Relaxed structures from a DFT study of Al on Ta's site in SrBi2Ta2O9 (Cmc21)

They can include metastable forms and reference structures, such as a clean host or a free molecule. Learned potentials proposed many of the starting structures, and made any amorphous part.

A periodic cell (AlBi16O72Sr8Ta15, charge +3, atomic moments summing to 0.9 μB), relaxed in r2SCAN with forces of up to 0.22 eV/Å left:
112
Lattice="0 0 -11.1166 0 11.1055 -5.5583 12.5713 -2.7764 0" pbc="T T T"
O 1.706 8.416 -15.418
O 10.63 8.382 -15.421
O 6.281 8.335 -15.083
O 0.024 6.71 -14.096
Sr 12.494 6.871 -14.067
O 3.942 7.625 -14.071
Ta 10.458 4.153 -14.002
O 8.599 4.519 -14.05
Ta 2.076 6.962 -14.039
Bi 4.992 3.919 -13.513
Bi 7.551 6.644 -13.499
Bi 5.2 9.439 -13.54
O 10.466 2.708 -12.689
O 1.744 2.76 -12.665
O 2.165 5.547 -12.702
O 1.634 8.326 -12.657
O 10.453 8.277 -12.716
O 10.865 5.512 -12.638
O 6.288 2.675 -12.3
O 6.24 5.424 -12.26
O 6.28 8.173 -12.28
O 3.778 9.921 -12.03
O 8.624 0.962 -11.289
Sr 0.035 1.384 -11.273
O 3.942 3.728 -11.263
O 0.005 4.397 -11.31
O 8.591 6.552 -11.32
Ta 1.953 9.753 -11.321
O 0.02 9.998 -11.292
Ta 10.472 1.344 -11.218
Ta 2.072 4.153 -11.199
Sr 0.012 6.913 -11.222
Ta 10.418 6.926 -11.235
Bi 7.388 -1.277 -10.845
Bi 7.509 4.203 -10.762
Bi 4.843 1.607 -10.692
Bi 5.046 6.918 -10.659
O 2.301 0.207 -9.993
O 1.626 2.823 -9.859
O 10.475 2.797 -9.905
O 2.124 5.631 -9.93
O 10.873 5.592 -9.879
O 10.447 8.365 -9.924
O 1.92 8.459 -9.938
O 10.925 -0.044 -9.822
O 5.978 -0.147 -9.45
O 6.299 2.776 -9.53
O 6.23 5.514 -9.512
O 6.276 8.344 -9.539
Al 2.179 1.625 -8.603
O 3.961 1.942 -8.579
O 0.043 6.804 -8.586
O 8.498 -1.097 -8.492
Sr 0.028 4.235 -8.451
Ta 10.486 4.198 -8.464
O 8.631 4.543 -8.516
O 4.01 7.254 -8.49
Ta 10.287 -1.374 -8.44
Ta 2.12 7 -8.421
Sr 0.025 9.734 -8.424
O 0.486 0.863 -8.088
Bi 7.546 1.175 -7.903
Bi 5.054 3.855 -7.904
Bi 7.574 6.695 -7.919
Bi 4.946 9.453 -7.908
O 1.705 0.19 -7.425
O 10.56 2.747 -7.156
O 1.843 2.857 -7.166
O 10.926 -0.073 -7.137
O 2.07 5.597 -7.12
O 10.885 5.55 -7.079
O 10.522 8.298 -7.134
O 1.746 8.36 -7.119
O 6.279 -0.195 -6.784
O 6.351 2.62 -6.723
O 6.255 5.421 -6.741
O 6.295 8.205 -6.709
O 8.655 1.011 -5.903
O 4.028 3.871 -5.831
Ta 2.122 4.118 -5.755
O 8.633 6.645 -5.776
O 3.966 9.287 -5.788
Ta 10.505 1.387 -5.692
Sr 0.038 1.45 -5.668
O 0.02 4.386 -5.718
Ta 10.492 6.934 -5.677
Sr 0.057 6.958 -5.694
O 0.051 9.97 -5.713
Ta 2.132 9.814 -5.602
Bi 4.965 7.036 -5.214
Bi 7.55 -1.323 -5.083
Bi 4.992 1.467 -5.12
Bi 7.51 4.266 -5.127
O 2.171 0.136 -4.502
O 10.434 2.796 -4.359
O 2.221 5.667 -4.38
O 10.842 0.025 -4.321
O 1.772 2.86 -4.314
O 10.827 5.547 -4.319
O 6.266 0.049 -3.999
O 6.289 2.824 -3.968
O 6.225 5.595 -3.958
O 8.611 -1.057 -2.971
O 0.032 1.172 -2.996
O 3.988 1.754 -3.003
Ta 10.48 -1.372 -2.903
Ta 2.108 1.409 -2.917
Sr 0.023 4.167 -2.9
Bi 7.506 1.189 -2.366
O 2.133 -0.055 -1.656
O 10.877 -0.035 -1.525
O 6.22 -0.131 -1.209

A periodic cell (AlBi16O72Sr8Ta15, charge +4), relaxed in r2SCAN with forces of up to 0.54 eV/Å left:
112
Lattice="0 0 -11.1166 0 11.1055 -5.5583 12.5713 -2.7764 0" pbc="T T T"
O 10.261 8.287 -15.509
O 1.705 8.312 -15.433
O 6.344 8.479 -15.022
Ta 10.523 4.09 -14.068
O 3.954 7.329 -14.093
O 12.546 3.896 -14.04
Ta 2.122 6.839 -14.026
Sr 12.564 6.844 -14.004
Bi 7.474 6.896 -13.527
Bi 5.027 9.678 -13.511
Bi 4.921 4.033 -13.371
O 10.417 2.64 -12.768
O 2.128 5.418 -12.727
O 10.719 5.426 -12.664
O 1.714 8.235 -12.652
O 10.321 8.18 -12.717
O 6.257 2.649 -12.257
O 6.244 5.534 -12.291
O 6.272 8.293 -12.33
O 8.599 0.998 -11.355
O 3.971 9.357 -11.388
Ta 2.102 9.756 -11.388
O 3.955 3.72 -11.34
O 0.002 4.301 -11.298
Sr 0.029 6.869 -11.28
O 12.533 7.071 -11.347
Ta 10.473 1.33 -11.234
Sr 0 1.356 -11.239
Ta 2.087 4.024 -11.15
O 8.579 6.411 -11.153
Ta 10.471 6.851 -11.22
Bi 4.975 1.363 -11.029
Bi 4.957 7.226 -10.83
Bi 7.609 -1.133 -10.695
Bi 7.527 4.508 -10.693
O 10.515 2.793 -9.951
O 2.108 5.542 -9.951
O 10.81 -0.044 -9.884
O 10.939 5.495 -9.863
O 1.818 8.313 -9.877
O 10.458 8.309 -9.946
O 2.059 0.049 -9.847
O 1.765 2.682 -9.792
O 6.266 0.179 -9.631
O 6.273 8.39 -9.522
O 5.941 2.723 -9.397
O 6.119 5.586 -9.448
O 8.613 4.563 -8.589
O 12.453 -1.737 -8.546
Ta 10.45 -1.46 -8.454
O 8.587 -0.896 -8.501
Al 1.678 1.305 -8.483
O 4.933 2.82 -8.462
Sr 0.006 4.085 -8.495
Ta 10.425 4.141 -8.459
Ta 1.979 6.997 -8.5
Sr 0.033 9.707 -8.465
O 0.076 6.614 -8.44
O 4.027 6.979 -8.404
Bi 5.08 9.595 -7.981
Bi 7.722 1.195 -7.876
Bi 7.51 6.855 -7.931
Bi 4.512 4.896 -7.843
O 2.3 5.354 -7.281
O 2.069 -0.041 -7.214
O 10.405 2.625 -7.212
O 10.308 8.172 -7.184
O 10.914 -0.128 -7.097
O 1.751 2.596 -7.126
O 10.922 5.44 -7.104
O 1.781 8.26 -7.06
O 6.252 0.068 -6.788
O 6.154 5.605 -6.69
O 6.347 8.336 -6.738
O 6.865 2.876 -6.369
O 4.019 3.903 -5.932
O 0.075 4.354 -5.887
O 8.697 0.84 -5.805
Ta 2.039 3.975 -5.76
O 8.594 6.163 -5.815
Sr 0.013 1.277 -5.671
Ta 10.541 1.291 -5.709
Ta 10.513 6.849 -5.689
Sr 0.054 6.884 -5.662
O 12.493 7.164 -5.731
O 3.992 9.472 -5.665
Ta 2.122 9.746 -5.565
Bi 5.189 1.702 -5.188
Bi 7.598 -1.174 -5.122
Bi 7.364 4.464 -5.093
Bi 4.94 7.323 -5.095
O 2.04 -0.023 -4.376
O 10.61 2.73 -4.426
O 2.068 5.533 -4.418
O 10.945 -0.033 -4.329
O 1.756 2.733 -4.322
O 10.905 5.519 -4.325
O 6.28 0.135 -3.983
O 6.205 5.768 -3.942
O 6.288 3.006 -3.843
O 8.621 4.376 -3.352
O 8.63 -0.974 -3.071
O 3.977 1.694 -2.955
O 12.539 -1.681 -2.922
Ta 10.491 -1.424 -2.896
Ta 2.134 1.322 -2.885
Sr 0.043 4.102 -2.865
Bi 7.601 1.301 -2.387
O 2.094 -0.111 -1.574
O 10.835 -0.102 -1.52
O 1.718 2.667 -1.524
O 6.243 -0.031 -1.251

A periodic cell (AlBi16O72Sr8Ta15, charge +3, atomic moments summing to 0.9 μB), relaxed in r2SCAN with forces of up to 0.39 eV/Å left:
112
Lattice="0 0 -11.1166 0 11.1055 -5.5583 12.5713 -2.7764 0" pbc="T T T"
O 10.434 8.375 -15.52
O 1.665 8.352 -15.443
O 6.333 8.369 -15.055
O 8.647 4.489 -14.109
O 0.079 6.678 -14.094
O 3.953 7.686 -14.057
Ta 10.509 4.164 -14.028
Sr 12.519 6.979 -14.049
Ta 2.055 7.022 -13.94
Bi 4.983 4.026 -13.543
Bi 7.634 6.641 -13.478
Bi 5.231 9.395 -13.481
O 1.68 2.747 -12.668
O 10.514 2.701 -12.74
O 2.197 5.543 -12.709
O 10.921 5.502 -12.659
O 10.447 8.244 -12.746
O 1.597 8.336 -12.638
O 6.251 2.676 -12.355
O 6.282 5.411 -12.296
O 6.397 8.158 -12.27
O 3.937 9.535 -11.78
O 3.954 3.707 -11.419
Ta 2.038 9.844 -11.359
Sr 12.54 -1.385 -11.264
O 8.582 1.028 -11.282
O 0.049 4.375 -11.267
O 8.641 6.436 -11.325
Ta 10.429 1.368 -11.239
Ta 2.078 4.092 -11.175
Sr 0.032 6.916 -11.196
Ta 10.467 6.918 -11.243
O 0.008 9.984 -11.222
Bi 4.941 1.603 -10.982
Bi 7.482 -1.193 -10.721
Bi 7.5 4.241 -10.704
Bi 5.062 7.007 -10.661
O 10.485 2.838 -9.957
O 10.396 8.392 -9.976
O 2.146 0.042 -9.917
O 10.835 0.041 -9.88
O 2.195 5.572 -9.929
O 10.892 5.587 -9.863
O 1.88 8.396 -9.931
O 1.788 2.719 -9.846
O 6.164 2.717 -9.549
O 6.242 5.563 -9.514
O 6.303 8.396 -9.535
O 5.967 -0.118 -9.401
Al 1.73 1.237 -8.653
O 12.514 -1.56 -8.58
O 8.581 -1.001 -8.598
O 0.071 6.722 -8.581
Ta 10.432 -1.374 -8.48
Sr 0.011 4.176 -8.48
Ta 10.483 4.188 -8.477
O 8.624 4.513 -8.53
Ta 2.124 7.001 -8.489
O 4.027 7.309 -8.503
Sr 0.055 9.722 -8.469
Bi 7.431 1.21 -7.981
Bi 5.017 4.079 -7.87
Bi 7.598 6.757 -7.902
Bi 4.968 9.475 -7.903
O 3.177 2.106 -7.711
O 1.847 0.03 -7.228
O 2.022 2.684 -7.184
O 10.584 2.721 -7.177
O 2.198 5.49 -7.18
O 10.479 8.265 -7.198
O 10.835 -0.041 -7.088
O 10.91 5.512 -7.104
O 1.723 8.293 -7.101
O 6.226 -0.16 -6.769
O 6.247 2.652 -6.779
O 6.257 5.478 -6.744
O 6.323 8.237 -6.709
O 8.593 1.123 -5.817
O 4.028 3.847 -5.752
O 0.172 4.294 -5.842
O 8.637 6.533 -5.837
O 3.949 9.291 -5.801
Sr 0.007 1.43 -5.693
Ta 10.426 1.369 -5.72
Sr 0.011 6.926 -5.715
Ta 10.497 6.923 -5.702
O 0.004 9.97 -5.747
Ta 2.175 4.295 -5.592
Ta 2.096 9.726 -5.635
Bi 5.027 7.103 -5.194
Bi 7.554 -1.265 -5.077
Bi 4.973 1.574 -5.113
Bi 7.545 4.298 -5.149
O 2.211 0.088 -4.416
O 10.586 2.817 -4.405
O 10.855 0.047 -4.333
O 1.793 2.827 -4.338
O 10.876 5.569 -4.324
O 2.288 5.692 -4.346
O 6.26 0.093 -3.978
O 6.304 2.858 -3.965
O 6.293 5.638 -3.978
O 8.606 -1.013 -2.989
O 0.005 1.161 -3.032
Ta 10.48 -1.375 -2.923
Ta 2.108 1.41 -2.899
Sr 12.566 1.377 -2.88
O 3.974 1.795 -2.934
Bi 7.504 1.212 -2.436
O 2.117 -0.06 -1.623
O 10.854 -0.034 -1.537
O 6.202 -0.017 -1.144

A periodic cell (AlBi16O72Sr8Ta15, charge +2), relaxed in r2SCAN with forces of up to 0.16 eV/Å left:
112
Lattice="0 0 -11.1166 0 11.1055 -5.5583 12.5713 -2.7764 0" pbc="T T T"
O 10.424 8.42 -15.543
O 1.755 8.342 -15.434
O 6.335 8.519 -15.073
O 8.654 4.541 -14.122
O 0.027 6.701 -14.113
O 3.977 7.382 -14.055
Ta 10.536 4.181 -14.017
Ta 2.126 6.903 -13.993
Sr 0.039 9.718 -14.026
Bi 7.555 6.83 -13.559
Bi 4.984 9.525 -13.467
Bi 5.024 3.974 -13.431
O 10.514 2.668 -12.787
O 10.382 8.211 -12.778
O 2.131 5.483 -12.698
O 1.692 2.729 -12.638
O 10.904 5.478 -12.623
O 1.682 8.288 -12.648
O 6.269 2.588 -12.269
O 6.343 5.464 -12.334
O 6.302 8.233 -12.33
O 8.668 0.955 -11.426
O 3.982 3.724 -11.4
O 3.971 9.368 -11.424
Bi 4.868 1.182 -11.307
O 0.033 4.362 -11.255
O 8.646 6.429 -11.274
O 12.538 7.187 -11.272
Ta 2.112 9.764 -11.326
Sr 0.038 1.38 -11.203
Ta 10.518 1.376 -11.244
Sr 0.071 6.899 -11.213
Ta 10.562 6.943 -11.229
Ta 2.132 4.055 -11.148
Bi 7.724 4.543 -10.794
Bi 5.066 7.03 -10.751
Bi 7.583 -1.104 -10.729
O 10.464 2.869 -10.005
O 10.412 8.422 -10.004
O 2.057 0.057 -9.852
O 10.86 0.051 -9.856
O 2.167 5.567 -9.921
O 1.749 8.358 -9.888
O 6.258 0.348 -9.762
O 1.806 2.723 -9.808
O 10.911 5.603 -9.847
O 6.337 8.37 -9.578
O 6.282 5.54 -9.541
O 4.596 2.024 -8.872
O 8.611 -0.888 -8.572
O 8.661 4.574 -8.576
O 4.017 7.276 -8.556
O 12.519 -1.602 -8.516
Ta 10.493 -1.375 -8.458
Al 1.806 1.343 -8.476
Sr 0.057 4.146 -8.472
Ta 10.519 4.182 -8.461
O 0.039 6.696 -8.535
Ta 2.115 7 -8.475
Sr 0.073 9.724 -8.43
O 3.743 1.448 -8.054
Bi 5.019 9.427 -8.051
Bi 7.628 1.181 -7.894
Bi 7.634 6.808 -7.902
Bi 5.028 4.209 -7.736
O 1.952 -0.038 -7.158
O 10.494 2.663 -7.232
O 2.144 5.51 -7.168
O 10.478 8.23 -7.231
O 10.87 -0.074 -7.056
O 1.776 2.701 -7.124
O 10.913 5.48 -7.066
O 1.777 8.312 -7.084
O 6.287 -0.064 -6.796
O 6.333 2.753 -6.796
O 6.332 8.266 -6.772
O 6.28 5.564 -6.706
O 8.63 1.021 -5.843
O 4.017 3.882 -5.842
O 0.052 4.362 -5.789
O 8.649 6.557 -5.83
O 4.001 9.513 -5.786
Sr 0.067 1.402 -5.685
Ta 10.501 1.381 -5.695
Ta 2.087 4.131 -5.741
Sr 0.074 6.945 -5.674
Ta 10.52 6.937 -5.688
O 0.003 9.952 -5.732
Ta 2.122 9.765 -5.588
Bi 7.588 -1.253 -5.167
Bi 5.113 1.564 -5.204
Bi 7.617 4.365 -5.077
Bi 5.052 7.209 -5.136
O 2.149 0.024 -4.357
O 10.494 2.861 -4.448
O 2.136 5.582 -4.379
O 10.888 0.073 -4.306
O 1.81 2.802 -4.312
O 10.877 5.607 -4.301
O 6.319 0.084 -4.046
O 6.348 2.875 -3.968
O 6.327 5.75 -3.991
O 8.649 -0.963 -3.024
O 0.008 1.152 -3.033
Ta 10.522 -1.366 -2.905
Ta 2.128 1.391 -2.896
Sr 0.068 4.165 -2.871
O 4 1.717 -2.833
Bi 7.619 1.213 -2.468
O 2.068 -0.028 -1.568
O 10.928 -0.07 -1.521
O 6.266 -0.102 -1.341

A periodic cell (AlBi16O72Sr8Ta15, charge +2, atomic moments summing to 1.7 μB), relaxed in r2SCAN with forces of up to 0.17 eV/Å left:
112
Lattice="0 0 -11.1166 0 11.1055 -5.5583 12.5713 -2.7764 0" pbc="T T T"
O 10.389 8.428 -15.543
O 1.78 8.352 -15.424
O 6.371 8.486 -15.079
O 8.646 4.533 -14.138
O 0.016 6.716 -14.11
Ta 10.537 4.178 -14.012
Ta 2.136 6.889 -13.996
O 3.99 7.344 -14.04
Sr 0.042 9.703 -14.009
Bi 7.578 6.82 -13.564
Bi 4.995 9.493 -13.48
Bi 5.028 3.949 -13.426
O 10.515 2.669 -12.783
O 10.358 8.211 -12.768
O 2.107 5.489 -12.68
O 1.697 2.734 -12.629
O 10.885 5.478 -12.616
O 1.692 8.292 -12.644
O 6.286 2.567 -12.301
O 6.347 5.457 -12.327
O 6.311 8.22 -12.329
O 8.671 0.972 -11.44
Bi 4.94 1.094 -11.359
O 3.987 3.768 -11.399
O 3.973 9.373 -11.407
O 8.645 6.436 -11.251
O 12.528 7.184 -11.268
Ta 2.117 9.76 -11.323
Sr 0.032 1.387 -11.202
Ta 10.514 1.381 -11.236
O 0.033 4.359 -11.241
Sr 0.073 6.906 -11.213
Ta 10.554 6.941 -11.218
Ta 2.132 4.057 -11.138
Bi 7.73 4.538 -10.777
Bi 5.056 7.03 -10.767
Bi 7.63 -1.133 -10.73
O 10.468 2.881 -9.998
O 10.405 8.425 -9.995
O 2.159 5.57 -9.909
O 1.745 8.365 -9.877
O 2.044 0.07 -9.824
O 10.841 0.054 -9.844
O 6.306 0.321 -9.79
O 1.811 2.726 -9.782
O 10.917 5.602 -9.832
O 6.345 8.375 -9.597
O 6.304 5.569 -9.537
O 4.538 2.029 -8.921
O 8.588 -0.906 -8.567
O 8.659 4.584 -8.561
O 4.026 7.272 -8.559
O 12.484 -1.625 -8.518
Sr 0.041 4.16 -8.461
Ta 10.516 4.189 -8.454
O 0.054 6.703 -8.51
Ta 2.113 7.004 -8.468
Ta 10.478 -1.382 -8.444
Al 1.727 1.347 -8.445
Sr 0.079 9.73 -8.424
O 3.824 1.3 -8.183
Bi 5.018 9.408 -8.092
Bi 7.658 1.178 -7.921
Bi 7.634 6.822 -7.905
Bi 4.947 4.335 -7.714
O 10.492 2.665 -7.236
O 2.167 5.511 -7.158
O 10.465 8.232 -7.224
O 10.861 -0.077 -7.053
O 1.949 -0.019 -7.141
O 1.754 2.702 -7.112
O 10.916 5.485 -7.058
O 1.805 8.323 -7.065
O 6.248 2.748 -6.938
O 6.294 -0.049 -6.817
O 6.316 8.264 -6.791
O 6.276 5.592 -6.689
O 8.627 1.037 -5.85
O 4.008 3.894 -5.782
Ta 2.075 4.103 -5.751
O 0.034 4.389 -5.773
O 8.647 6.548 -5.824
O 4.019 9.614 -5.762
Sr 0.053 1.389 -5.664
Ta 10.506 1.392 -5.688
Ta 10.518 6.94 -5.677
Sr 0.084 6.951 -5.659
O 12.568 7.182 -5.71
Ta 2.128 9.78 -5.575
Bi 7.597 -1.237 -5.191
Bi 5.14 1.571 -5.248
Bi 7.644 4.374 -5.083
Bi 5.09 7.19 -5.142
O 10.468 2.873 -4.448
O 2.112 5.577 -4.366
O 2.143 0.02 -4.34
O 10.884 0.08 -4.302
O 1.798 2.797 -4.301
O 10.87 5.614 -4.289
O 6.319 0.091 -4.069
O 6.36 2.862 -4.022
O 6.338 5.734 -3.993
O 12.567 -1.623 -3.025
O 8.649 -0.956 -3.037
Ta 10.525 -1.363 -2.901
Ta 2.13 1.391 -2.89
Sr 0.068 4.169 -2.868
O 4.004 1.697 -2.809
Bi 7.655 1.2 -2.5
O 10.923 -0.069 -1.513
O 2.039 -0.011 -1.547
O 6.318 -0.141 -1.385

A periodic cell (AlBi16O72Sr8Ta15, charge +1, atomic moments summing to 0.9 μB), relaxed in r2SCAN with forces of up to 0.27 eV/Å left:
112
Lattice="0 0 -11.1166 0 11.1055 -5.5583 12.5713 -2.7764 0" pbc="T T T"
O 10.422 8.429 -15.544
O 1.764 8.351 -15.424
O 6.36 8.472 -15.086
O 8.649 4.541 -14.118
O 0.014 6.711 -14.112
O 3.985 7.345 -14.053
Ta 10.531 4.183 -14.013
Ta 2.135 6.89 -14.003
Sr 0.053 9.719 -14.014
Bi 7.554 6.82 -13.576
Bi 4.988 9.504 -13.486
Bi 5.017 3.943 -13.434
O 10.511 2.666 -12.786
O 10.382 8.213 -12.773
O 2.103 5.494 -12.686
O 1.681 2.732 -12.632
O 10.899 5.48 -12.614
O 1.69 8.295 -12.647
O 6.257 2.562 -12.27
O 6.347 5.454 -12.339
O 6.308 8.224 -12.337
O 8.673 0.965 -11.42
O 3.969 3.76 -11.418
O 3.978 9.345 -11.393
Bi 4.892 1.113 -11.273
O 0.029 4.37 -11.252
O 8.653 6.433 -11.257
O 12.538 7.19 -11.276
Ta 2.128 9.759 -11.326
Sr 0.045 1.381 -11.189
Ta 10.516 1.379 -11.24
Sr 0.077 6.906 -11.216
Ta 10.562 6.942 -11.224
Ta 2.126 4.059 -11.146
Bi 7.712 4.549 -10.789
Bi 5.065 7.036 -10.766
Bi 7.622 -1.139 -10.737
O 10.467 2.88 -10.005
O 10.412 8.425 -10.001
O 2.158 5.572 -9.913
O 1.735 8.362 -9.879
O 2.064 0.062 -9.846
O 10.867 0.057 -9.844
O 6.29 0.274 -9.764
O 1.794 2.736 -9.796
O 10.922 5.607 -9.837
O 6.338 8.376 -9.588
O 6.295 5.563 -9.542
O 4.557 2.147 -9.03
O 8.622 -0.893 -8.567
O 8.664 4.577 -8.566
O 4.013 7.287 -8.57
O 12.533 -1.62 -8.51
Al 1.842 1.355 -8.455
Sr 0.055 4.153 -8.461
Ta 10.518 4.184 -8.457
O 0.042 6.695 -8.518
Ta 2.115 7.003 -8.472
Ta 10.512 -1.375 -8.449
Sr 0.078 9.725 -8.425
O 3.808 1.501 -8.133
Bi 5.029 9.431 -8.071
Bi 7.615 1.172 -7.916
Bi 7.629 6.793 -7.906
Bi 4.959 4.238 -7.722
O 10.484 2.661 -7.238
O 2.157 5.511 -7.158
O 10.473 8.229 -7.227
O 10.886 -0.075 -7.051
O 1.993 -0.024 -7.142
O 1.73 2.722 -7.102
O 10.914 5.48 -7.057
O 1.788 8.316 -7.075
O 6.286 -0.066 -6.801
O 6.295 2.748 -6.83
O 6.316 8.249 -6.79
O 6.289 5.559 -6.692
O 8.634 1.015 -5.861
O 4 3.878 -5.772
Ta 2.073 4.1 -5.754
O 0.021 4.406 -5.762
O 8.653 6.558 -5.82
O 4.011 9.546 -5.774
Sr 0.063 1.388 -5.681
Ta 10.508 1.391 -5.689
Ta 10.52 6.94 -5.682
Sr 0.083 6.952 -5.663
O 0.003 9.954 -5.724
Ta 2.129 9.774 -5.581
Bi 5.114 1.57 -5.253
Bi 7.591 -1.243 -5.181
Bi 5.078 7.174 -5.153
Bi 7.616 4.348 -5.094
O 10.454 2.875 -4.446
O 2.109 5.582 -4.367
O 2.144 0.02 -4.346
O 10.886 0.08 -4.298
O 1.768 2.799 -4.303
O 10.876 5.617 -4.289
O 6.317 0.081 -4.055
O 6.355 2.854 -3.99
O 6.332 5.725 -3.995
O 12.568 -1.632 -3.028
O 8.652 -0.96 -3.031
Ta 10.525 -1.366 -2.9
Ta 2.125 1.394 -2.896
Sr 0.067 4.174 -2.87
O 3.986 1.733 -2.84
Bi 7.608 1.203 -2.473
O 2.057 -0.02 -1.559
O 10.928 -0.072 -1.511
O 6.299 -0.136 -1.343
